Calculated properties

Task: estimate the r2SCAN result for a neutral O vacancy in Sr3MoO6 (R-3) (O-rich).
Answer: ΔEf 5.19 eV

Task: estimate the r2SCAN result for Nb3Al3C (Fd-3m, cubic).
Answer: cell volume per atom 14.7 A^3/atom

Q: What does r2SCAN give for half-Heusler ErPdSb?
A: The mass density is 9.48 g/cm^3 and the energy above the convex hull of competing phases is -164 meV/atom.

Q: What does r²SCAN+D4 give for ScSbS3 (R-3m, rhombohedral)?
A: The magnetization M is 0.00 μB/atom.

Q: What does r²SCAN+rVV10 give for Sc2SiSe (I41/amd)?
A: The computed band gap is 0.00 eV.

Task: estimate the HSE06 result for SrLa2O4 (Fd-3m, cubic).
Answer: cell volume per atom 19.5 A^3/atom

Task: estimate the HSE06 result for La(HCO2)3 (R3m, rhombohedral).
Answer: computed lowest direct bandgap 6.17 eV

Q: What does r2SCAN give for Mn6Co5Ga (Cmmm, orthorhombic)?
A: The K0 is 151 GPa.

Task: estimate the r2SCAN result for KCa(CO3)F (P-6m2, hexagonal).
Answer: cell volume per atom 14.2 A^3/atom
In experiments on it, the volume is 14.32 Å³/atom (293 K, diffraction).

Q: What does r2SCAN give for a (0001) slab of Ni2Si (P-62m, hexagonal) (ISPIN = 1)?
A: The surface energy is 2.07 J m-2.

Q: What does r2SCAN give for LaMg2Pd (Cmcm, orthorhombic)?
A: The lowest formation energy of an AB + BA antisite defect pair is 1.44 eV.

Q: What does r2SCAN give for a (211) slab of L21 Co2TaAl?
A: The work function is 4.07 eV.

Task: estimate the r2SCAN result for a (100) slab of Lu2RhAl4Si2 (I4/mmm, tetragonal).
Answer: surface energy 1.41 J m-2

Task: estimate the evGW0 from r²SCAN result for Te4O9 (R-3, rhombohedral).
Answer: Eg^dir (evGW₀) 4.54 eV

Q: What does r²SCAN+rVV10 give for CaTi3N4 (Pm-3m)?
A: The shear modulus G is 185 GPa and the E is 443 GPa.

Task: estimate the the study of adsorption in BEEF-vdW (on RPBE's structures) result for the (11-20) surface of Ta2V3Ge (P63/mmc) (slab: large).
Answer: standard deviation σ_BEEF of the binding energy of adsorbed CO 0.24 eV

Task: estimate the HSE06 result for palmierite-type Sr3V2O8.
Answer: computed band gap 5.29 eV
Experimentally, it has a band gap of 3.45 eV (powder, 295 K, UV-visible diffuse reflectance).

Q: What does r2SCAN give for Y3Cu2Ga (Cmcm, orthorhombic)?
A: The energy above the convex hull of competing phases is 37 meV/atom and the total density of states (TDOS) at EF is 0.72 per eV per atom.

Q: What does HSE06 (on a learned potential's structures, which DFT didn't relax again where its forces were small, with any size correction from that potential's own relaxations, and in HSE06's lattice) give for ramsdellite TiO2 (Pnma)?
A: The V_O diffusion barrier E_mig for transport in all three directions at the HSE06 level is 1.12 eV.

Task: estimate the r²SCAN+rVV10 result for a (110) slab of BaSrGdBiO6 (P21, monoclinic).
Answer: surface energy 1.20 J m-2

Task: estimate the G0W0@r²SCAN result for BaMg2Si2O7 (Cmcm).
Answer: computed Eg (G0W0) 7.56 eV

Q: What does r2SCAN give for Zr7Ir2Te2 (Imm2, orthorhombic)?
A: The elongation of the Wulff shape is 1.38, the particle flatness (Wulff model) is 1.11, the Wulff area fraction of the main facet family is 31.6 %, the average surface energy of the equilibrium crystal shape is 1.26 J m-2, the nanoparticle formation energy (size 5 nm) is -0.560 eV per atom and the Wulff shape sphericity Ψ is 0.92.

Q: What does r2SCAN give for a (011) slab of SrAg2 (Imma, orthorhombic)?
A: The work function is 2.61 eV.

Q: What does HSE06, as a correction to r²SCAN+rVV10 give for a (110) slab of HgCd3Se4 (P-43m, cubic)?
A: The IP (HSE06) is 6.14 eV and the EA (HSE06) is 5.08 eV.

Q: What does r2SCAN give for BaCu4Ge2 (R-3m, rhombohedral)?
A: The K0 is 82 GPa.

Task: estimate the HSE06 result for Ag18Bi5RhSe18 (P1, triclinic).
Answer: computed lowest direct bandgap 0.63 eV

Task: estimate the r2SCAN result for HfMnB3 (Cmcm, orthorhombic) (ISPIN = 1).
Answer: mass density 9.60 g/cm^3, atomization energy per atom 6.24 eV per atom and total density of states (TDOS) at EF 0.536 per eV per atom

Q: What does derived from HSE06, and from the study of doping limits (r²SCAN, against HSE06's band edges) give for Cu2ZnSiTe4 (I-4, tetragonal)?
A: The separation of the n-type and p-type Fermi-level pinning energies is 0.52 eV.

Q: What does r2SCAN give for Mn5Co3 (Im-3m, cubic)?
A: The average surface energy of the equilibrium crystal shape is 2.278 J m-2, the Wulff area fraction of the main facet family is 45 %, the particle flatness (Wulff model) is 1, the elongation of the Wulff shape is 1, the Wulff shape sphericity Ψ is 0.97 and the nanoparticle formation energy (size 5 nm) is 0.069 eV per atom.

Q: What does HSE06 give for Pb2SiS6 (Ibam)?
A: The computed band gap is 1.66 eV.

Q: What does r2SCAN give for Ti5CN4 (R-3m, rhombohedral)?
A: The elongation of the Wulff shape is 1, the particle flatness (Wulff model) is 1, the Wulff area fraction of the main facet family is 100 %, the average surface energy of the equilibrium crystal shape is 1.555 J m-2, the nanoparticle formation energy (size 5 nm) is -1.626 eV per atom and the Wulff shape sphericity Ψ is 0.81.

Task: estimate the HSE06 result for Magnéli phase V5O9 (P-1).
Answer: computed band gap 0.77 eV
When V5O9 (P-1) is measured, the band gap is 0.2 eV.